C10H8Cl3NOS (P-1): calculated and measured properties

Volume
- calculated, r2SCAN+rVV10: 12.03 Å³/atom
- experiment: 12.88 Å³/atom (298 K, diffraction)